Computed values

At the HSE06 level, SrCaCu4O4 (I-4m2) shows a calculated band gap of 2.9 eV.

At the r2SCAN level, Ra₄Na (I4/m) shows a calculated band gap of 0.0 eV.

At the r2SCAN level, AuSrSi (P6₃/mmc) shows a calculated band gap of 0.0 eV.

According to G0W0 with spin-orbit coupling, vacancy-ordered double perovskite PtCs₂I₆ has a calculated band gap of 1.8 eV. Experiment gives PtCs2I6 (Fm-3m) a band gap of 1.3 eV (powder, experimental gap).